lacunar spinel GeV4S8; HSE06; calculated band gap: 1.03 eV [expt.: band gap 0.35 eV (cubic lacunar spinel, single crystal, 300 K, infrared reflectivity)]
MnPd4 in No. 87; r2SCAN; mass density: 10.69 g/cm3; energy relative to the most stable decomposition products: 9 meV per atom; crystal binding energy relative to isolated atoms: 4.22 eV per atom; total density of states (TDOS) at E_F: 0.97 per eV per atom
Na2SnTe4 in No. 14; r2SCAN; mass density: 4.38 g/cm3; energy relative to the most stable decomposition products: 46 meV per atom; crystal binding energy relative to isolated atoms: 2.63 eV per atom
SrIn2I8 in No. 12, (1 1 0)-oriented surface; r2SCAN+rVV10; surface energy per unit area: 0.08 J m-2
PdCrTiO6 in P42nm, transition: Curie; HSE06 fit to orders; Curie–Weiss temperature Θ_CW from a spin-model fit to HSE06 energies of magnetic orders: -12 K
defect zinc-blende Si3P4; AFQMC on the volume (with the RPA's size correction); AFQMC bulk modulus: 83.3 GPa; V_AFQMC: 18.57 Å3/atom; relative AFQMC correction to the equilibrium volume: -1.0 %
Rb3CoBr5 in No. 62; r2SCAN+U+rVV10; mass density: 3.85 g/cm3; energy relative to the most stable decomposition products: -7 meV per atom
Mn11Pd21 in P4/mmm; r2SCAN; maximum local magnetic moment: 4.26 μB; J_s: 0.52 T; magnitude of the spin polarization at the Fermi level: 16 %; energetic preference for ferromagnetism over the lowest-lying alternative ordering: -91 meV per magnetic atom [expt.: ordered moment 4 μB (for Mn, neutron diffraction)]